Computed values

## hcp zinc [P63/mmc], under biaxial strain of +2.25% in the (11-20) plane
GGA-PBEsol results
atomic volume: 14.6 Å^3/atom
experiment: unstrained Zn (P63/mmc): volume = 15.21 Å³/atom (diffraction)

## ZnSiTe3 [R3c]
WC results
C44: 10.39 GPa

## ordered In0.5Ga0.25Al0.25Sb [Pmm2], under biaxial strain of +2% in the (001) plane
GGA-PBEsol results
d_max from In to its first coordination shell: 2.820 Å
(001) out-of-plane strain: -2.002 %

## ordered HfGa0.5Al0.5 [Cmmm], under biaxial strain of -1% in the (010) plane
DFT-LDA results
atomic volume: 17.3 Å^3/atom

## Pb2ZrNbO6 [Fm-3m], +2.25% shear strain between [110] and [001]
AM05 results
density of states within about 0.2 eV of the Fermi energy: 0.355 states/eV per atom

## ordered Sr0.5Ca0.5Hf0.5Ti0.5O3 [F-43m], same cell size and shape as SrCaHfZrO6
revTPSS results
effective mass of electrons: 0.69 m0

## magnesium titanate [C2/m]
rSCAN results
calculated minimum direct band gap: 3.196 eV
experiment: MgTiO3 (geikielite, R-3): band gap = 3.7 eV

## Fe [Fm-3m], +1.6% biaxial strain in the (001) plane
r2SCAN meta-GGA results
remark: doubtful
density of states within about 0.2 eV of the Fermi energy: 1.566 states/eV per atom
mean Fermi velocity ⟨vF⟩: 3.822 10⁵ m/s

## wurtzite GaN [P63mc], +1.5% biaxial strain in the (0001) plane
PET-OMat-S (machine-learned potential) results
E_strained − E_unstrained: 6.826 meV per atom
average in-plane stress (tensile positive): 5.951 GPa

## LiHTaNbO6 [R3]
GGA-PBEsol results
crystal density: 6.584 g/cm3
avg. NN distance rNN: 1.750 Å
a-axis length: 4.841 Å
unit-cell parameter c: 14.09 Å
⟨dNN⟩ (H site, 6-fold coordination): 2.164 Å

## TiS [P63/mmc], -1% uniaxial strain along [0001]
optB88-vdW results
density of states within about 0.2 eV of the Fermi energy: 0.667 states/eV per atom
mean Fermi velocity ⟨vF⟩: 2.670 10⁵ m/s

## ordered GaSb0.5PAs0.5 [Imm2]
PBEsol+D3(BJ) results
density of states within about 0.2 eV of the Fermi energy: 0.155 states/eV per atom

## cubic ZrO2 [Fm-3m]
PW91 results
formation energy per atom: -3.45 eV/atom
experiment: ZrO2 (phase not stated): formation enthalpy = -1090 kJ/mol (298 K)

## PbGeBi2 [R3m]
rev-vdW-DF2 results
atomic volume: 34.4 Å^3/atom

## Ta3NbCN3 [Cm], P = 12 GPa
GGA-PBEsol results
atomic volume: 12.4 Å^3/atom

## Ge2BiGaTe5 [P3m1], -3% biaxial strain in the (0001) plane
HSE06 hybrid DFT results
calculated energy gap: 0.00 eV

## MnNiTe2 [R3m]
rev-vdW-DF2 results
atomic volume: 23.1 Å^3/atom

## TaMoS4, free-standing 2D crystal, in-plane εxx = εyy = +1.6%
r2SCAN meta-GGA results
density of states within about 0.2 eV of the Fermi energy: 0.373 states/eV per atom

## ordered Hg0.125Zn0.875Te [Pm], under biaxial strain of -1.5% in the (010) plane
r2SCAN meta-GGA results
atomic volume: 28.8 Å^3/atom

## molybdenum diselenide, free-standing 2D crystal, ε = +1% along the shortest lattice translation, zero transverse strain
HSE03 results
IP: 5.65 eV

## PbVO3 [P4mm], spins ferromagnetic
DFT-LDA results
net magnetic moment μ: 0.20 μ_B/atom

## ordered LaCl1.5I1.5 [Amm2], uniaxial ε_[100] = +1.5%, ε⊥ = 0
PBE+D3(BJ) results
avg. NN distance rNN: 3.026 Å
smallest first-neighbour distance of iodine: 3.263 Å
d_max from I to its first coordination shell: 3.920 Å

## niobium pentoxide [Pbam], under biaxial strain of +1.5% in the (001) plane
r2SCAN meta-GGA results
atomic volume: 17.8 Å^3/atom
experiment: unstrained Nb2O5 (C2/c): volume = 11.91 Å³/atom (diffraction)

## ordered WTe0.75S1.25, free-standing 2D crystal
WC results
density of states within about 0.2 eV of the Fermi energy: 0.237 states/eV per atom